Crystal & Space group & Case & measured & Functional & Result \\
\hline
hcp Hf & P63/mmc & neutral B interstitial, 36-atom cell & - & r²SCAN & average DOS within approximately ±0.4 eV of the Fermi level 0.748 states/eV per atom \\
monoclinic W$_{2}$Nb$_{2}$SSe$_{7}$ & Pm & - & - & GFN1-xTB (tight binding) & bulk modulus B$_{0}$ 55 GPa \\
orthorhombic Si$_{2}$GeSn & Pmm2 & V$_\text{Ge}^{0}$, supercell size: 32 atoms & - & GGA-PBEsol & theoretical energy separation between the highest filled and lowest empty states 0.000 eV \\
Sc2TaNbO8 & Cmmm & (010) surface, 10.4 Å film & - & MACE-MPA-0 (machine-learned potential) & γ$_{surf}$ 0.51 J/m2 \\
MgH2WO5 & P-1 & - & - & MACE-MPA-0 (machine-learned potential) & bulk modulus B$_{0}$ 56 GPa \\
tetragonal SnF$_{4}$ & I4/mmm & Ga$_\text{Sn}$, 1 out of 5 & - & r2SCAN+D3(BJ) & lattice constant a 4.006 angstrom; c-axis length 7.908 angstrom; average distance from the dopant site to its 6 nearest neighbors 1.897 angstrom; ΔV$_{atom}$/V$_{atom}$ -1.341 % \\
cubic Co$_{4}$NbTi & F$\bar{4}$3m & Sn$_\text{Nb}$, 1 out of 4 & - & GGA-PBEsol & average DOS within approximately ±0.4 eV of the Fermi level 1.425 states/eV per atom; near-E$_{F}$ spin polarization -12.12 % \\
rhombohedral CdCl$_{2}$ & R$\bar{3}$m & - & formation enthalpy = -392 kJ/mol (trigonal) & SevenNet-0+D3(BJ) (machine-learned potential) & formation energy from the elements -1.25 eV/atom \\
tetragonal Al$_{3}$Cu & P4/mmm & In$_\text{Al}$ (next to 12 Al), 1 out of 24 & - & r²SCAN & substitution energy 0.78 eV \\
CdSiS3 & P3m1 & sheet, 1 layer & - & PBEsol+D3+SOC & electronic density of states at the Fermi level N(E$_{F}$) 0.322 states/eV per atom \\
tetragonal TiSrO$_{3}$ & P4/mmm & with +1% equibiaxial strain applied parallel to (001) & - & GGA-PBEsol & lattice constant a 3.935 angstrom; c-axis length 3.874 angstrom \\
rhombohedral ZnMgO$_{2}$ & R3m & (11$\bar{2}$0) surface, 4.9 Å thick & Mg0.5Zn0.5O (alloy): band gap = 4.5 eV (film) & GGA-PBE & theoretical band gap 2.10 eV \\
hexagonal TiWC$_{2}$ & P$\bar{6}$m2 & (11$\bar{2}$0) surface, 5.4 Å thick & - & r²SCAN & vacuum work function 4.31 eV \\
hexagonal BeNaAs & P6$_{3}$/mmc & - & volume = 18.85 Å³/atom (diffraction) & r²SCAN & cell volume per atom 18.8 Å3/atom \\
trigonal InCuTe$_{2}$ & P3m1 & (11$\bar{2}$0) surface, 8.8 Å thick & - & HSE & E$_{vac}$ − E$_{CBM}$ 4.15 eV \\
cubic Mo$_{2}$TaTi & Fm$\bar{3}$m & - & - & BLYP & average DOS within approximately ±0.4 eV of the Fermi level 1.053 states/eV per atom \\
B2 AlRu & Pm$\bar{3}$m & - & - & PBE+SOC & average DOS within approximately ±0.2 eV of the Fermi level 0.797 states/eV per atom; Fermi-surface average of v$_{F}$ 5.417 10⁵ m/s \\
body-centered cubic Li & - & (110) surface, 4.9 Å thick & - & GGA-PBE & γ$_{surf}$ 0.49 J/m2 \\
SrMgO2 & Pnma & (001) surface, 17.1 Å film & - & GGA-PBE & mean nearest-neighbour (NN) spacing 2.121 angstrom; slab thickness between the outermost nuclei 15.35 angstrom; minimum nearest-neighbour distance 1.883 angstrom \\
YB$_{2}$ & - & thin film exposing the (11$\bar{2}$0) face, thickness ≈ 10 Å, Zr substituted for the outermost Y & - & GGA-PBEsol & vacuum work function 3.87 eV \\
Fe2CoNi & Imm2 & (100) surface, 6.2 Å film & - & GGA-PBE & γ$_{surf}$ 2.17 J/m2 \\
trigonal Si$_{3}$CGe$_{2}$ & P3m1 & - & - & DFT-LDA & average DOS within approximately ±0.2 eV of the Fermi level 0.132 states/eV per atom \\
AgBiOTe & P4/nmm & (100) surface, 4.1 Å film & - & GGA-PBEsol & theoretical band gap 0.43 eV \\
SnTaZrSe$_{4}$S$_{2}$ & - & two-dimensional crystal & - & GGA-PBEsol & vacuum work function 5.51 eV \\